Simulation summary

Formula	Symmetry	Method	Bulk elastic modulus [GPa]	experimental value
CoSc4Sb4	P-43m	r²SCAN	77	-
KTe4	P21/c	r²SCAN	14	-
Al2ScAsTe3	P3m1	r2SCAN+rVV10	38	-
Sr3Li2B26	Cmmm	r²SCAN	153	-
tungsten hexaazide (W(N3)6)	P-3	r2SCAN+rVV10	12	-
Ir2Mo	P21/m	r²SCAN	355	-
Mg27Te17Se6S4	F-43m	r2SCAN+rVV10	43	-
CrSc3C3	Cmcm	r²SCAN	150	-
tantalum mononitride (TaN)	P63/mmc	r²SCAN	360	TaN (phase not stated): bulk modulus 288 GPa
lead selenate (PbSeO4)	C2/c	r2SCAN+rVV10	80	-
AlCuLa2O6	R-3	r²SCAN	182	-
AgSn3Te4	Pm-3m	r²SCAN	48	-
Nb10Ta6Ti2LiC15S6	P31m	r²SCAN	127	-
Ag2Sr3As3	C2/c	r²SCAN	48	-
ScTa3C3	Cmcm	GGA-PBEsol	245	-
RbBaTaO4	P4/nmm	r²SCAN	91	-
Ra2InSb2F	P42/mcm	r²SCAN	34	-
Ti2Co3Si	P63/mmc	r²SCAN	214	-
LiMg6InS8	Fm-3m	r²SCAN	74	-
Th3SbN3	P42/mnm	r²SCAN	110	-
orthorhombic bismuth(III) selenide	-	r2SCAN+rVV10	31	Bi2Se3 (rhombohedral tetradymite, R-3m): bulk modulus 53 GPa (300 K, high-pressure powder XRD)
SnIrTiLi	F-43m	r2SCAN+rVV10	160	-
Re2MgN4	Pbcn	r²SCAN	200	-
TlSbO2	C2/c	r²SCAN	20	-